According to rVV10, alpha-CF4 [C2/c] (at 2 GPa) has a volume per atom of 11.0 Å³ per atom. Experimentally, CF4 (C2/c) at ambient pressure has a volume of 13.28 Å³/atom (diffraction). At the rMGGAC level, MgY2Ni4Si3 [P-4m2] (remark: doubtful: the run may have ended in a false, metastable or unconverged electronic or spin state) shows an electronic DOS in a window of about ±0.2 eV centered on the Fermi energy of 0.585 states/eV per atom. At the RPA@r2SCAN level, W4Nb2TaTi [C2/m] shows a formation energy from the elements of -0.01 eV atom⁻¹. At the HSE06 hybrid DFT level, Zn6CTeCl6 [P4/mmm] shows a theoretical band gap of 0.00 eV. According to r2SCAN meta-GGA, InLaCa2S4 [P2/m] (-1.2% isotropic strain within the (001) plane) has a lattice parameter along the a axis of 7.046 Å, a unit-cell parameter b of 4.110 Å, a unit-cell parameter c of 7.368 Å, a D_calc of 3.788 g/cm3, a mean nearest-neighbour (NN) spacing of 2.868 Å and a shortest In nearest-neighbour distance of 3.022 Å. At the r2SCAN meta-GGA level, IrSr2 [Fm-3m] shows a volume per atom of 31.4 Å³ per atom. At the DFT (PBEsol) level, AuHf3N [Pm-3m] shows a volume per atom of 16.5 Å³ per atom. According to HSE06 hybrid DFT, V2LaB2 [I4/mmm] has a theoretical band gap of 0.00 eV. According to DFT (PBEsol), AgPd2Ca2 [C2/c] (remark: without LO-TO splitting) has a top zone-centre optical mode of 209 1/cm. At the TPSS level, ZrMoN2 [P-6] shows a formation energy from the elements of -1.06 eV atom⁻¹. At the DFT (PBEsol) level, Ag2S3 [Fdd2] shows a formation energy from the elements of 0.03 eV atom⁻¹. According to SevenNet-l3i5 (machine-learned potential), Al6Co5Pt [Cmmm] has a volume per atom of 12.1 Å³ per atom. According to HSE06 hybrid DFT, CaBa4Te5 [R-3m] (biaxially strained by +3% in the (0001) plane, cell otherwise fixed) has a mean nearest-neighbour (NN) spacing of 3.507 Å, a shortest Ba nearest-neighbour distance of 3.565 Å and a longest Ba bond length in the first coordination shell of 3.567 Å. According to PET-OMAD-S+D3(BJ) (machine-learned potential), SnSr2Ba2GeS8 [Pm] has a volume per atom of 25.3 Å³ per atom. According to HSE12, C4H6N2Se3 [P21/c] has a theoretical lowest direct band-gap energy E_dir of 3.566 eV and a directionally averaged hole effective mass (harmonic mean) of 4.487 m_e. According to PET-OMAD-S (machine-learned potential), Sn2YN3 [I4/mmm] has a formation energy from the elements of -0.34 eV atom⁻¹. At the optB88-vdW level, CsBH2F2 [P-4m2] (ordered, space group Pmm2, 67% unlike pairs) shows a directionally averaged hole effective mass (harmonic mean) of 6.092 m_e. According to DFT-LDA, ZnCdBeSe3 [Imm2] (-2.4% uniaxial strain parallel to [010]) has a volume per atom of 21.3 Å³ per atom. At the rev-vdW-DF2 level, AuBr3 [P21/c] (lattice fixed to that of AuCl3) (remark: doubtful: the gap is so narrow that the bands may be inverted) shows a directionally averaged hole effective mass (harmonic mean) of 1.100 m_e. At the HISS+SOC level, InV3 [Cmcm] (lattice fixed to that of V3Al) shows a theoretical band gap of 0.00 eV. When unstrained InV3 (A15, Pm-3n) is measured, the band gap is 0 eV (a metal, no gap). At the DFT (PBEsol) level, GaIn2N3 [P3m1] shows a volume per atom of 14.1 Å³ per atom. At the vdW-DF-cx level, FeCo2Ni [P4/mmm] (remark: doubtful: it includes the strain energy of another functional's geometry) shows a formation energy from the elements of -0.02 eV atom⁻¹. At the rev-vdW-DF2 level, As2Te5 [C2/m] shows a volume per atom of 30.7 Å³ per atom. At the MACE-MPA-0 (machine-learned potential) level, GaAl5Ni6 [Cmmm] shows a Voigt–Reuss–Hill shear modulus of 63.37 GPa, a Hill Young's modulus EH of 169.0 GPa, a polycrystalline Poisson's ratio ν (Hill average) of 0.333, a longitudinal sound velocity vl (polycrystalline) of 6.300 km/s, an aggregate shear-wave velocity VS of 3.150 km/s and a Debye temperature ΘD from the average sound velocity of 458.7 K.